Simulation summary

Within PBEsol, HfV2O4 (space group I41/amd) is found to have a maximum spin magnetic moment on a single atom of 1.736 μB. Within MACE-MPA-0+D3(BJ) (machine-learned potential), KLiMgS2 (space group I-4m2) is found to have a lowest q = 0 optical phonon frequency ν_opt (minus sign if imaginary) of 72.59 1/cm. ZrTiTe4 (space group C2/m) (at 1 GPa) was studied in r²SCAN+D3(BJ), where its lowest q = 0 optical phonon frequency ν_opt (minus sign if imaginary) equals 64.59 1/cm. Experimentally, Fe0.5Ni0.5 (alloy, Fm-3m) has a saturation moment per atom of 1.65 μB (magnetisation). L10 NiFe (space group P4/mmm) was studied in r²SCAN, where its magnetic moment equals 1.8 μB/atom.